IrCo2GeSi2 (P4mm) by r²SCAN (remark: without LO-TO splitting) -> top zone-centre optical mode 394 cm⁻¹
Co4GaAl2Sn (Pmmm) by r²SCAN -> net spin moment 0.26 μB per atom
C54 TiSi2 (Fddd), -2.4% uniaxial strain along [100] by r²SCAN -> atomic volume 13.7 Å3/atom; vs experiment: unstrained TiSi2 (Fddd): volume 14.14 Å³/atom (diffraction)
PdTe5 (Cmmm), at 1.5 GPa by LDA -> atomic volume 27.6 Å3/atom
Ga2GeS (I-42d) by r²SCAN -> hole effective mass (harmonic mean over directions) 0.262 mₑ
LiFeF4 (I-4) by r²SCAN -> lowest optical-branch frequency at the BZ center (negative for an imaginary mode) 15.83 cm⁻¹
ordered VSi0.75Ge0.25 (R3) by PBEsol -> bulk modulus 186 GPa
ZrVMo (P3m1) by PET-OMAD-S (machine-learned potential) -> lowest optical-branch frequency at the BZ center (negative for an imaginary mode) 157.8 cm⁻¹
SrPb2O2F2 (C2/m) by r2SCAN+rVV10 -> computed electronic band gap 2.71 eV
MgCdZnO3 (Cm) by r²SCAN -> a 11.10 Å, b lattice parameter 3.314 Å, lattice parameter c 4.725 Å, ρ_calc 5.279 g/cm³, average nearest-neighbour interatomic distance 2.003 Å, β (conventional cell) 115.1 degrees
ordered PbS0.25Se0.25Te0.5 (P3m1) by TM -> hole effective mass (harmonic mean over directions) 0.341 mₑ
CaCd3Al (I4mm), at p = 2 GPa by TASK -> mean density of states in a window of roughly ±0.2 eV centred on EF 0.400 states/eV per atom
Nb4Co (I4/m) by PBEsol -> lowest optical-branch frequency at the BZ center (negative for an imaginary mode) 133.6 cm⁻¹
Mn2OsSi (Pmmm), (100) biaxial strain, ε∥ = +2.4%, ε⊥ = 0 by MACE-MPA-0 (machine-learned potential) -> lowest optical-branch frequency at the BZ center (negative for an imaginary mode) 56.12 cm⁻¹
magnesium metasilicate ilmenite by r²SCAN -> c44 111.7 GPa, νH 0.238, polycrystalline longitudinal elastic wave velocity vl 10.21 km s⁻¹, transverse acoustic velocity vT in polycrystalline form 5.987 km s⁻¹, Debye temperature from elastic constants 959.3 K; vs experiment: C44 106 GPa (ilmenite, single crystal), Poisson's ratio 0.24 (akimotoite), longitudinal speed of sound 10.1 km/s (ilmenite, 298 K, isotropic average from elastic moduli), transverse speed of sound 5.84 km/s (Brillouin scattering), Debye temperature 943 K (ilmenite, from elastic constants, from room-temperature mean sound velocity)
copper(I) sulfide (Pn-3m) by optB88-vdW (remark: without LO-TO splitting) -> top zone-centre optical mode 422 cm⁻¹
brownmillerite-type Sr2In2O5, uniaxial [100] strain of +1.6%, laterally clamped by HSE06 -> computed direct gap Eg,dir 2.248 eV
Pd3NiSi2 (P-4m2) by SCAN+rVV10 -> formation energy from the elements -0.60 eV per atom
WP2 (Cmc21), +1% biaxial strain in the (100) plane by PBEsol -> lowest optical-branch frequency at the BZ center (negative for an imaginary mode) 160.2 cm⁻¹
CaCu4P2 (R-3m) by HSE06 -> c33 147.1 GPa, c44 32.75 GPa, νH 0.307, polycrystalline longitudinal elastic wave velocity vl 5.138 km s⁻¹, transverse acoustic velocity vT in polycrystalline form 2.713 km s⁻¹, Debye temperature from elastic constants 365.6 K
ordered Cd0.25Zn0.75S0.75Te0.25 (P3m1), -0.75% uniaxial strain parallel to [1-100] by Stillinger-Weber (force field) (remark: without LO-TO splitting) -> top zone-centre optical mode 443 cm⁻¹
SrVNO2 (Ima2) by PBEsol -> atomic volume 11.5 Å3/atom
AgIn2BiI6 (R3) by PBEsol -> lowest optical-branch frequency at the BZ center (negative for an imaginary mode) 28.21 cm⁻¹, average electronic part of the relative permittivity 8.141, static refractive index n(0) averaged over directions 2.853
Cu (Fm-3m), -2% uniaxial strain along [001] by r²SCAN -> phonon resistivity ρph perpendicular to c at room temperature 1.669 μΩ·cm, c-axis electron-phonon resistivity at room temperature 1.686 μΩ·cm, electron-phonon mass enhancement parameter λ 0.126, electron MFP at room temperature 40.71 nm; vs experiment: unstrained Cu (Fm-3m): resistivity 1.678 μΩ cm (polycrystal, 293 K, handbook value), electron–phonon coupling constant 0.13 (average over Fermi surface); unstrained Cu (fcc, Fm-3m): resistivity 1.7 μΩ cm (298 K)
ordered Hf0.5Zr0.5Li (P4mm) by r2SCAN+SOC -> computed electronic band gap 0.00 eV
WTi4C5 (I4/m) by PET-OMAD-S (machine-learned potential) -> Hill-averaged shear modulus GH 170.9 GPa, Hill-averaged Young's modulus 424.0 GPa, c11 540.5 GPa, c12 151.2 GPa, c13 119.7 GPa, c33 585.3 GPa
ordered W0.375Mo0.625 (P4mm) by LAK (remark: doubtful) -> mean density of states in a window of roughly ±0.2 eV centred on EF 0.423 states/eV per atom
CrFeIr2 (I-4m2) by r²SCAN -> a 3.695 Å, lattice parameter c 7.838 Å, ρ_calc 15.27 g/cm³, average nearest-neighbour interatomic distance 2.613 Å
Sn2PtSe6 (P-31m) by LDA -> lowest optical-branch frequency at the BZ center (negative for an imaginary mode) 49.66 cm⁻¹
Ag2HgGeS2Te2 (C2) by PBEsol (remark: without LO-TO splitting) -> top zone-centre optical mode 346 cm⁻¹
NbWSe2Te2 (P3m1) by r2SCAN+rVV10 -> lowest optical-branch frequency at the BZ center (negative for an imaginary mode) 20.18 cm⁻¹
Mg3Y3AuSi2 (P-62m) by PBEsol -> bulk modulus 79 GPa